DFT results

Task: estimate the HSEsol result for NbAlSc2O7(010) [Cm] (13.3 Å thick).
Answer: E_vac − E_CBM 1.95 eV

Q: What does PBEsol give for Ni2Mo [P6/mmm] (remark: without LO-TO splitting)?
A: The maximum zone-center phonon frequency (no LO-TO splitting) is 319 cm-1.

Q: What does PBEsol give for Ga substituting for Mg in Mg2VO4 [Fd-3m] (1 in 8)?
A: The cell parameter a is 8.330 angstrom, the mean dopant–neighbour distance over the 6 closest atoms is 2.009 angstrom and the change in average atomic volume is 0.096 %.

Q: What does r2SCAN+D3(BJ)-ATM give for a V_In⁰ center (site 1 of 2) in GaInScN3 [C2] (36-atom supercell, referenced to the pure elements)?
A: The formation enthalpy is 5.19 eV.

Task: estimate the r²SCAN result for a Mn_Co center (16-fold site) in Co2Fe [R3m] (1 of 16 replaced).
Answer: N(E) within ~0.4 eV of EF 0.757 states/eV per atom, spin polarisation of the electronic states near the Fermi level -66.15 %, total magnetization of the cell 53.48 μB and largest on-site spin moment 3.735 μB

Task: estimate the r²SCAN result for a neutral Al vacancy (4-fold site) in NbNi2Al3 [P4/mmm] (24-atom cell, from the pure elements).
Answer: formation enthalpy 3.01 eV

Q: What does r²SCAN give for Cr3Mo4(100) [I4/mmm] (7.5 Å thick)?
A: The E_vac − EF is 4.03 eV.

Q: What does r²SCAN give for a neutral Au vacancy (9-fold site) in BaAu3Si [I4mm] (25-atom cell)?
A: The N(E) within ~0.4 eV of EF is 0.371 states/eV per atom.

Q: What does HSE06 give for a Cr_Zr center in cubic perovskite ZrBaO3 (25% Cr doping)?
A: The calculated largest gap near EF is 2.858 eV, the calculated energy of the lowest unoccupied state relative to the highest occupied state is 0.450 eV, the total magnetization of the cell is 2 μB and the largest on-site spin moment is 2.181 μB.
Measurements on undoped ZrBaO3 (Pm-3m) find a band gap of 5.1 eV (powder, UV-vis diffuse reflectance).

Task: estimate the r²SCAN result for an Au_As center in CdAs2 [I4122] (1 of 16 replaced).
Answer: cell parameter a 8.073 angstrom, lattice constant c 4.696 angstrom, mean dopant–neighbour distance over the 4 closest atoms 2.675 angstrom and change in average atomic volume 0.258 %

Q: What does r²SCAN give for Ca substituting for Mg in MgNiP [P4/nmm] (1 in 16)?
A: The ΔE_sub is -0.48 eV.

Q: What does PBEsol give for a V_Te⁰ center (next to 3 Cd and 1 Hg) in ordered Cd0.75Hg0.25Te [Pmm2] (32-atom supercell, referenced to the pure elements)?
A: The formation enthalpy is 1.88 eV.

Task: estimate the r2SCAN+rVV10 result for the (110) surface of IrRhCoAl3 [P4mm] (6.2 Å film).
Answer: E_vac − EF 4.99 eV

Q: What does r²SCAN give for Co substituting for Bi (next to 6 Te) in Bi3Te2S [P-3m1] (1 in 18) (remark: doubtful: it includes the strain energy of another functional's geometry)?
A: The ΔE_sub is 1.49 eV.

Task: estimate the r²SCAN result for a Pd_Zn⁰ center in GaZnPdRh [P4mm] (32-atom supercell, referenced to the pure elements).
Answer: formation enthalpy 0.70 eV

Task: estimate the r²SCAN result for a rhenium substitutional on sulfur (site 1 of 3) in V5S8 [#12] (substituted fraction x = 1/16) (remark: doubtful).
Answer: ΔE_sub 3.90 eV